DFT results

Compound  Space group  Case  Theory  Remark  Result  experimental value
Mg3BN3  P63/mmc  -  PET-OMat-S (machine-learned potential)  -  volume 12.7 Å³/atom  volume 12.46 Å³/atom (diffraction)
Sr2SiAl7  P-4m2  -  DFT-r2SCAN  -  volume 22.0 Å³/atom  -
Mg3Mn3Se4Te2  P3m1  +1% biaxial strain in the (0001) plane  DFT-r2SCAN  not the ground state  net moment 1.25 μB/atom  -
CsNaPdH2  R3m  -  DFT-PBEsol  -  lowest optical phonon at the zone centre (negative if imaginary) 37.63 cm⁻¹  -
MgAgInTe3  Cm  on the lattice of MgAgGaTe3  DFT-HSE06  -  calculated smallest direct gap 1.389 eV  -
NaGeCl3  R3c, No. 161  +2.25% biaxial (0001) strain at constant perpendicular cell length  DFT-HSE06  -  calculated smallest direct gap 5.116 eV  -
MoV2C2  R-3m, No. 166  -  OFR2  -  volume 10.7 Å³/atom  -
Ag3Si  Cmmm, No. 65  -  DFT-r2SCAN  doubtful  mean Fermi velocity 9.518 10⁵ m/s  -
Zr2SnS2Se4  P3m1, No. 156  uniaxial strain ε = +2.4% along [11-20]  MACE-MPA-0+D3(BJ) (machine-learned potential)  -  volume 24.4 Å³/atom  -
SrPdAs  P63/mmc, No. 194  -  PET-OMAD-S (machine-learned potential)  without LO-TO splitting  top optical phonon 232 cm-1  -
Ga2InAs3  P3m1, No. 156  -  DFT-PBEsol  without LO-TO splitting  top optical phonon 254 cm-1  -
Ta2Ti2CN3  Pm  -  DFT-PBEsol  -  density of states within about 0.2 eV of the Fermi level 0.658 states/eV per atom; spin polarisation near the Fermi level 6.36 %; shear modulus (Hill average) 179.9 GPa; Young's modulus (Hill average) 449.1 GPa; largest spin moment on one atom 0.155 μB; Poisson's ratio (Hill average) 0.248  -
RbN3  P4/mmm, No. 123  -  DD-r2SCANH  -  calculated smallest direct gap 7.218 eV  -
Ga3NPBi  P1, No. 1  -  DFT-PBEsol  -  volume 19.5 Å³/atom  -
Sc2NbSi2  P4/mbm, No. 127  -  r2SCAN+SOC  -  energy of formation -0.72 eV/atom  -
Sc2NbZn  P4/mmm  -  PET-OMat-S (machine-learned potential)  -  volume 19.7 Å³/atom  -
Ga4Al3N3Sb4  R3m, No. 160  -  DFT-PBEsol  -  energy of formation 0.07 eV/atom  -
CeRuAsO  P4/nmm, No. 129  -  DFT-PBEsol  -  calculated band gap 0.00 eV  -
MgCd2Zn3Se6  Cm, No. 8  -  DFT-PBEsol  -  volume 24.8 Å³/atom  -
Sn3GeS2Se6  P3m1, No. 156  -  optB88-vdW  doubtful: the gap is so narrow that the bands may be crossed or inverted  calculated smallest direct gap 0.440 eV  -
NaTbO2  I41/amd  +1% biaxial strain in the (001) plane, other dimensions held  DFT-r2SCAN  -  largest spin moment on one atom 5.884 μB; energy relative to the unstrained cell 2.670 meV/atom; mean in-plane stress, positive in tension 3.018 GPa  -
cubic perovskite BaMoO3  -  uniaxial strain ε = -1% along [001]  DFT-PBEsol  -  volume 12.8 Å³/atom  -
AuAlSnS4  I-4, No. 82  -  DFT-r2SCAN  -  mean electron mass 0.23 m_e  -
CsRbPb2I6  Pmn21  -  DFT-r2SCAN  without LO-TO splitting  top optical phonon 117 cm-1  -